Computed values

Crystal & Space group & System & Functional & Remark & Result & measured \\
\hline
Zr2Si2SO7 & Cm & - & LDA & - & cell volume per atom 11.8 Å³ per atom & - \\
CaCd$_2$P$_2$ & P-3m1 & (11-20) surface, film 8.5 angstroms in thickness & PBEsol & - & ionization energy 4.34 eV & - \\
Cs$_3$KTa$_2$Cl$_{12}$ & P-4m2 & - & PBE & doubtful: the average over energy may be far from the value at the Fermi level itself, and can even change the other way & average DOS within approximately ±0.4 eV of the Fermi level 0.559 states/eV per atom & - \\
tetragonal Fe2As & P4/nmm & neutral As-on-Fe antisite (9-fold site), 24-atom cell, As-rich & PBE & - & formation enthalpy 0.95 eV & - \\
aluminum nitride (AlN) & F-43m & - & optB88-vdW & - & polycrystalline P-wave velocity 10.59 km/s; v$_t$ (polycrystal) 6.221 km/s; Debye temperature (elastic) 930.0 K & AlN (P63mc): transverse speed of sound 6280 m/s (ceramic); AlN (hexagonal, P63mc): Debye temperature 950 K (from elastic constants, from polycrystalline elastic constants); AlN (wurtzite, P63mc): longitudinal speed of sound 10127 m/s \\
titanium orthosilicate (TiSiO$_4$) & P321 & B$_{\mathrm{Si}}$, 1 out of 6 & PBEsol & - & calculated maximum bandgap in the neighbourhood of the Fermi energy 3.280 eV; calculated energy of the lowest unoccupied state relative to the highest occupied state 0.000 eV & - \\
Ag4BrClI2 & I4mm & sheet, 1 layer & vdW-DF-C09 & doubtful & CBM depth below vacuum 4.44 eV & - \\
KLaTi2O6 & I-42m & (100) surface, 5.5 Å film & PBEsol & - & ionization energy 5.13 eV & - \\
Ge$_6$Si$_3$C & Cm & - & PBE+D3(BJ) & doubtful: it includes the strain energy of another functional's geometry & enthalpy of mixing ΔH$_{mix}$ from the Cm end members Ge$_3$Si$_2$ and Ge$_3$C$_2$ 45.89 meV atom⁻¹ & - \\
MnCoP & Pnma & (0 1 0) surface, film 6.8 angstroms in thickness & LDA & - & vacuum work function 4.55 eV & - \\
rocksalt lead selenide & - & - & MACE-MPA-0 (machine-learned potential) & - & cell volume per atom 30.2 Å³ per atom & volume 28.67 Å³/atom (298 K, diffraction) \\
Ge$_3$Si & P-4m2 & (1 0 0) surface, H-passivated thin film, t = 9.9 Å & HSE03 & - & ionization energy 4.74 eV & - \\
AuCuSn$_2$ & Imm2 & - & MACE-MPA-0 (machine-learned potential) & without LO-TO splitting & highest phonon wavenumber at q = 0 (without LO–TO splitting) 190 cm⁻¹ & - \\
GeAsSe & Pnna & sheet, 2 layers & PBEsol+D3(BJ) & - & average electron effective mass 0.50 m₀ & - \\
Al2Ga2TeSeS2 & - & sheet & BLYP+D3(BJ) & doubtful & CBM depth below vacuum 3.72 eV & - \\
In$_3$GaS$_4$ & P3m1 & Al$_{\mathrm{In}}$ (site 3 of 3), 1 out of 12 & HSE06@PBE & - & calculated maximum bandgap in the neighbourhood of the Fermi energy 1.700 eV; calculated energy of the lowest unoccupied state relative to the highest occupied state 1.700 eV & - \\